Compound; Symmetry; System; experimental value; Theory; Result
Re2O4Cl5; P1; +0.75% biaxial strain in the (001) plane; Re2O4Cl5 (P1): a = 5.78, b = 6.02 Å (crystal structure determination, on the paper's own axes); r2SCAN+rVV10; "lattice constant a 5.575 Å; lattice constant b 5.973 Å; lattice constant c 7.697 Å; density 4.309 g/cm³; mean distance to the nearest neighbour 1.960 Å; shortest distance from Cl to its first shell of neighbours 2.195 Å"
Ga4Se3S; P3m1; +1.8% shear strain between [11-20] and [0001]; -; PBE+D3(BJ); "hole mass (harmonic mean over directions) 0.255 m_e; energy relative to the unstrained cell 0.258 meV/atom; shear stress 0.195 GPa"
Fe2PtNi; P4mm; +1% uniaxial strain along [001]; -; DFT-PBEsol; mean transverse strain -0.331 %
In₂GaAlS₆; R3, rhombohedral; -; -; DFT-PBEsol; lowest optical phonon at the zone centre (negative if imaginary) 73.44 cm⁻¹
rock salt BaS; -; -; band gap = 3.8 eV (rock salt); GW (G0W0@LDA); theoretical band gap 3.50 eV
Fe₂Si; P6₃/mmc, hexagonal; in the unit cell of Fe₂Ge; -; DFT-PBEsol; "density of states within about 0.2 eV of the Fermi level 0.980 states/eV per atom; spin polarisation near the Fermi level -41.34 %; largest spin moment on one atom 2.188 μB"
Ge₃Si₅; Amm2, orthorhombic; -1.6% uniaxial strain parallel to [010]; -; DFT (LDA); "energy relative to the unstrained cell 2.657 meV/atom; uniaxial stress, positive in tension -2.549 GPa"
YScAl₂N₄; Cmmm, orthorhombic; at 8 gigapascals; -; DFT-PBE; "longest distance from Al to its first shell of neighbours 2.209 Å; change in volume -3.771 %"
rock-salt CaSe; Fm-3m; +2.4% uniaxial strain along [111]; unstrained CaSe (NaCl type, Fm-3m): smallest direct gap = 4.9 eV (single crystal, 2 K, direct gap at X point); PBE0; theoretical smallest direct gap 4.764 eV
InGaN2; P3m1; -2% biaxial strain in the (0001) plane; -; GFN1-xTB (tight binding); volume 14.6 Å³ per atom
KBiHf2O6; Pmm2; -3% uniaxial strain along [010]; -; SCAN; volume 13.7 Å³ per atom
Re₃MoO₁₂; P4/mmm, tetragonal; -; -; vdW-DF-C09; formation energy -1.97 eV per atom